Simulation summary

| compound | symmetry | case | method | remark | result | expt. |
|---|---|---|---|---|---|---|
| HfZr2SnO8 | C222, No. 21 | in the HfZr2TiO8 lattice | HSE06 | - | calculated direct gap Eg,dir 6.066 eV | - |
| MnFe2Co2 | Fmmm | +2.25% biaxial strain in the (001) plane | PBE | - | calculated E_gap 0.0 eV | - |
| Fe3CdSn | R3m, No. 160 | +1.5% equibiaxial strain in (0001) | PBE | - | density of electronic states g(E) within roughly 0.2 eV on either side of the Fermi level 0.920 states/eV per atom; spin polarisation in the vicinity of the Fermi level -42.98 %; maximum atom-resolved spin moment 2.271 μB; strain-induced change in total energy 3.789 meV atom⁻¹; mean in-plane stress (negative in compression) 2.769 GPa | - |
| CuCrAsI | R3m, No. 160 | - | PBE | - | cell volume per atom 23 Å^3/atom | - |
| AgCuAu2 | P4/mmm, No. 123 | - | PBE | - | density of electronic states g(E) within roughly 0.2 eV on either side of the Fermi level 0.290 states/eV per atom; ⟨vF⟩ 10.67 10⁵ m/s | - |
| CoPd3Cu2Sn6 | P-3m1, No. 164 | uniaxial [0001] strain of -3% | PBE | doubtful: the average over energy may be far from the value at the Fermi level itself, and can even change the other way | density of electronic states g(E) within roughly 0.4 eV on either side of the Fermi level 0.494 states/eV per atom | - |
| KAlTe2 | P3m1, No. 156 | in the AgAlTe2 lattice | BLYP | doubtful | density of electronic states g(E) within roughly 0.2 eV on either side of the Fermi level 0.279 states/eV per atom | - |
| Hf3VO8 | Amm2 | - | PET-OMat-S (machine-learned potential) | - | frequency of the lowest Γ-point optical mode (negative values denote imaginary frequencies) -82.73 cm⁻¹ | - |
| Li4Y3GaSe8 | R3m, No. 160 | - | PBE | - | electron effective mass 0.35 m_0 | - |
| Sr2BiNbO6 | Pmm2, No. 25 | - | mBJ | - | calculated E_gap 1.6 eV | - |
| HfZrN2 | P4/mmm, No. 123 | - | PBE | - | ΘD (elastic) 556.7 K | - |
| InGa3Sb4 | P-43m, No. 215 | -1.5% equibiaxial strain in (111) | PBE | - | unit-cell edge length a 6.268 angstrom; density 5.472 g/cm^3; mean nearest-neighbour (NN) spacing 2.695 angstrom; minimum first-shell coordination distance d_min of In 2.796 angstrom; largest In–ligand distance in the first coordination shell 2.811 angstrom; lattice strain Δd/d0 of the (111) planes 0.808 % | - |
| Ga4C | Pm-3m, No. 221 | - | MACE-MPA-0 (machine-learned potential) | - | cell volume per atom 16 Å^3/atom | - |
| Fe3Rh4In | Pmmm, No. 47 | - | LDA | - | magnetic moment 1.5 μB per atom | - |
| Mo4Se7S | - | atomically thin sheet, biaxially strained in plane by +2% | HSE06@PBE | doubtful | valence band maximum below the vacuum level 5.5 eV | - |
| Ta | Im-3m | - | PBE | - | cell volume per atom 18 Å^3/atom | volume 18.01 Å³/atom (diffraction) |
| beta-Si3N4 | P63/m, No. 176 | initial structure: P63 | SCAN | doubtful: it includes the strain energy of another functional's geometry | energy difference ΔE with respect to the P31c phase -3.22 meV atom⁻¹ | - |
| Hf2NO | R-3m | - | PBEsol | - | ΔEf -2.1 eV atom⁻¹ | - |
| Zn2SeTe | P3m1, No. 156 | - | MACE-MPA-0 (machine-learned potential) | - | elastic stiffness c44 18.31 GPa | - |
| K4BePAs | R3m | - | GLLB-SC | doubtful | hole eff. mass (directional harmonic avg.) 3.616 m_0 | - |
| Cu3S4 | Fd-3m, No. 227 | - | LDA | - | calculated E_gap 0.0 eV | - |
| magnetite (Fe3O4) | Fd-3m | +1% uniaxial strain along [001] | LDA | - | magnetic moment 0.6 μB per atom | unstrained Fe3O4 (magnetite, Fd-3m): saturation moment per atom 0.586 μB (0 K) |
| AuNiPdGe | P3m1 | - | LDA | - | calculated E_gap 0.0 eV | - |
| Ti8CN3 | P2/m, No. 10 | uniaxial [010] strain of +4.5% | PBEsol | - | cell volume per atom 13 Å^3/atom | - |